Calculated properties

compound	symmetry	case	functional	result	experiment
RbTiPBr2	P-6m2	(11-20) surface, 6.3 Å film	GGA-PBE	electron affinity χ 3.02 eV	-
PtNa2C2	P-3m1	-	r²SCAN	a-axis lattice constant 4.480 Å; lattice parameter c 5.185 Å; calculated density 4.884 g/cm^3; mean nearest-neighbour distance 1.957 Å; minimum distance between any two atoms 1.267 Å	a = 4.503, c = 5.205 Å (powder)
GeSi2O6	C2	antimony on the germanium site, 1 in 4	GGA-PBE	a-axis lattice constant 8.888 Å; cell length b 4.997 Å; lattice parameter c 5.710 Å; avg. dopant–NN distance (4 neighbors) 1.985 Å; volume change per atom 3.120 %	-
ZnCdMg2O4	P3m1	(11-20) surface, 5.0 Å film	GGA-PBE	electron affinity χ 3.76 eV	-